Compound & Symmetry & Case & Method & Remark & Result & measured \\
\hline
cubic SrCs$_{3}$ & Pm-3m & - & PBEsol & - & c$_{44}$ 2.92 GPa; ν$_{H}$ 0.293 & - \\
rhombohedral Al$_{3}$In$_{4}$P$_{7}$ & R3m & - & PET-MAD-S 1.6 (machine-learned potential) & - & formation energy -0.5 eV/atom & - \\
tetragonal TaSbS$_{5}$ & I4mm & - & MACE-MPA-0 (machine-learned potential) & without LO-TO splitting & maximum zone-center phonon frequency (no LO-TO splitting) 443 cm-1 & - \\
orthorhombic PtPd$_{2}$Fe & Fmmm & spins alternating (001) planes & PBE & - & total magnetic moment per atom 0.0 μB per atom & - \\
tetragonal Cu$_{2}$AgPd & P4/mmm & -1.5% biaxial strain in the (001) plane & PBEsol & - & electronic DOS in a window of about ±0.2 eV centered on the Fermi energy 0.305 states/eV per atom; mean carrier speed at the Fermi energy 7.911 10⁵ m/s; elastic strain energy 1.736 meV atom⁻¹; ⟨σ$_{∥}$⟩ (tension positive) -1.330 GPa & - \\
orthorhombic ZrAl$_{2}$O$_{5}$ & Cmcm & +3.38% shear strain between [100] and [001] & PBEsol & doubtful & electron band mass 1.55 m₀ & - \\
zinc-blende cadmium(II) sulfide & F-43m & - & PET-OMAD-S (machine-learned potential) & - & VRH shear modulus G 16.67 GPa; VRH Young's modulus 45.79 GPa; c$_{11}$ 72.41 GPa; c$_{12}$ 53.96 GPa; c$_{44}$ 24.77 GPa; ν$_{H}$ 0.373 & CdS (P63mc): Young's modulus = 42 GPa, Poisson's ratio = 0.364 (isotropic average of measured elastic constants); CdS (hexagonal, P63mc): shear modulus = 15 GPa (polycrystal, 293 K) \\
Sr3GaVO7 & I4mm & - & PBE+U & - & formation energy -2.8 eV/atom & - \\
orthorhombic AlMg & Imma & - & PET-OMAD-S (machine-learned potential) & - & formation energy 0.0 eV/atom & - \\
orthorhombic ZrHfGe$_{2}$O$_{8}$ & Cmm2 & - & PBE0 & - & theoretical band gap 4.8 eV & - \\
tetragonal SnCdCa$_{2}$S$_{4}$ & P4/mmm & - & PBE & - & ρ$_{calc}$ 3.940 g/cc; mean distance to the closest neighbouring atom 2.845 Å; cell parameter a 5.690 Å; lattice constant c 5.721 Å; mean distance d$_{avg}$ of the 6 nearest atoms from the Sn site 2.850 Å & - \\
monoclinic ordered Ge$_{2.5}$Sn$_{0.5}$N$_{4}$ & Pm & -0.5% biaxial strain in the (100) plane & PBEsol & - & theoretical lowest direct band-gap energy E$_{dir}$ 1.320 eV & - \\
hexagonal IrRu & P-6m2 & - & PBE & - & softest optical mode frequency at q = 0 (negative if unstable) 161.5 cm-1 & - \\
La2YAl3O9 & Cmmm & at 12 GPa & PBE0@PBE & - & theoretical lowest direct band-gap energy E$_{dir}$ 6.028 eV & - \\
monoclinic ordered WGe$_{0.5}$Si$_{1.5}$ & Cm & -1% uniaxial strain along [001] & r²SCAN & - & longest Si–neighbour distance in the first coordination sphere 2.670 Å; average Poisson strain 0.194 % & - \\
Sn3N4 & I-43d & - & PET-OMAD-S (machine-learned potential) & - & VRH shear modulus G 42.04 GPa; VRH Young's modulus 110.0 GPa; total energy with respect to the P31c structure 2.58 meV atom⁻¹; ν$_{H}$ 0.308; calculated Vickers hardness (empirical relation) 6.348 GPa; speed of sound (longitudinal, polycrystalline) 4.767 km/s & Sn3N4 (Fd-3m): Vickers hardness = 11 GPa (load 1 N); Sn3N4 (γ, spinel, Fd-3m): shear modulus = 64 GPa (nanoindentation) \\